According to r2SCAN, Ra3Zn2Ga (C2/c, monoclinic) has a bulk modulus of 21 GPa.
At the r²SCAN+rVV10 level, SrRh3Ge2 (20-21) (P6/mmm, hexagonal) shows a surface energy of 1.7 J/m2.
At the r2SCAN level, TaNb4B6 (Amm2) shows a bulk modulus of 285 GPa.
According to r²SCAN+rVV10, Sc3RhO6 (R-3) has a density-of-states mass of the electrons of 6.57 mₑ, a density-of-states mass of the holes of 7.39 mₑ, an electrons' least distance to the next band, among the states near their edge of 0.00 eV, an electron mass in the lightest direction of 3.10 mₑ, an electron mass in the heaviest direction of 3.32 mₑ and a distance from the electrons' edge to the other spin's of 0.00 eV.
According to r²SCAN+rVV10, In2GeSe (R-3m, rhombohedral) has a net moment of 0.0 μB/atom.
According to r²SCAN+rVV10, EuZnGe (P6_3/mmc, hexagonal) has a net moment of 2.3 μB/atom. As measured, it has a saturation moment per atom of 2.333 μB (hexagonal ZrBeSi-type, single crystal, in a saturating field, 1.8 K, SQUID magnetometry).
According to r²SCAN+rVV10, Y4CS3 (Cmmm, orthorhombic) has a volume of 20 Å³/atom.
At the r2SCAN level, Zr5PdSb3 (P6_3/mcm, hexagonal) shows an energy of formation of -0.8 eV/atom.